DFT results

A15 NiV3 was studied in SG4, where its density of states within about 0.2 eV of the Fermi level equals 1.479 states/eV per atom.

Cu5Fe [Cmmm] was studied in r2SCAN meta-GGA, where its density of states within about 0.2 eV of the Fermi level equals 0.471 states/eV per atom, its spin polarisation near the Fermi level equals -42.15 % and its largest spin moment on one atom equals 3.117 μB.

V3Pd2Pt intermetallic [P4/mmm] (+2.4% uniaxial strain along [110], other dimensions held) was studied in DFT-LDA, where its density of states within about 0.2 eV of the Fermi level equals 0.937 states/eV per atom.

sodium rhodium fluoride (NaRhF6) [R-3] was studied in DFT (PBEsol) (remark: doubtful: the cells may be in different spin or electronic states, so their differences needn't come from the stated change), where its density of states within about 0.2 eV of the Fermi level equals 0.917 states/eV per atom.

Within DFT (PBEsol), Ti3AuIn2 intermetallic [P4/mmm] (-1.5% biaxial strain in the (001) plane) is found to have a density of states within about 0.2 eV of the Fermi level of 0.953 states/eV per atom and a mean in-plane stress, positive in tension of -2.352 GPa.

Within r2SCAN meta-GGA, Ti4NiAl5 intermetallic [P4/mmm] is found to have a density of states within about 0.2 eV of the Fermi level of 0.656 states/eV per atom.

Experimentally, unstrained RbCo2Se2 (I4/mmm) has an ordered moment of 0.59 μB (single crystal, for Co, SQUID-VSM magnetisation). rubidium cobalt selenide (RbCo2Se2) [I4/mmm] (on the lattice of CsCo2Se2) was studied in HSE06 hybrid DFT, where its density of states within about 0.2 eV of the Fermi level equals 0.216 states/eV per atom, its spin polarisation near the Fermi level equals -62.92 % and its largest spin moment on one atom equals 2.291 μB.

LaY3Ag2 intermetallic [P4/mmm] (+1.2% uniaxial strain along [110]) was studied in HSE06 hybrid DFT, where its density of states within about 0.2 eV of the Fermi level equals 0.926 states/eV per atom, its energy relative to the unstrained cell equals 0.639 meV/atom and its uniaxial stress, positive in tension equals 0.736 GPa.

Within HSE06 hybrid DFT, Hf2WAl2Ga intermetallic [C2/m] (+6.75% shear strain between [001] and [010]) is found to have a density of states within about 0.2 eV of the Fermi level of 0.451 states/eV per atom, an energy relative to the unstrained cell of 24.24 meV/atom and a shear stress of 6.555 GPa.

Ta5Mo2 [R-3m] was studied in EV93, where its density of states within about 0.2 eV of the Fermi level equals 0.965 states/eV per atom.

Within DFT (PBEsol), Ca4Ag3Ge [R-3m] (+0.8% uniaxial strain along [11-20]) is found to have a density of states within about 0.2 eV of the Fermi level of 0.427 states/eV per atom, an energy relative to the unstrained cell of 0.289 meV/atom and a uniaxial stress, positive in tension of 0.539 GPa.

AsCa2PPbSn [P4mm] was studied in HSE06 hybrid DFT, where its density of states within about 0.2 eV of the Fermi level equals 0.203 states/eV per atom.

CoCu2Al4 intermetallic [C2/m] (+2% biaxial strain in the (001) plane) was studied in r2SCAN meta-GGA, where its density of states within about 0.2 eV of the Fermi level equals 0.481 states/eV per atom, its energy relative to the unstrained cell equals 5.295 meV/atom and its mean in-plane stress, positive in tension equals 2.724 GPa.

Within DFT (PBEsol), yttrium carbide (Y3C) [R-3m] (at 1 GPa) is found to have a density of states within about 0.2 eV of the Fermi level of 1.043 states/eV per atom and a mean Fermi velocity of 1.971 10⁵ m/s.

W3Pt intermetallic [Pm-3n] was studied in WC, where its density of states within about 0.2 eV of the Fermi level equals 0.924 states/eV per atom.

Ti2Co4GaAl intermetallic [P4/mmm] was studied in OFR2, where its density of states within about 0.2 eV of the Fermi level equals 0.353 states/eV per atom, its spin polarisation near the Fermi level equals 92.96 % and its largest spin moment on one atom equals 0.689 μB.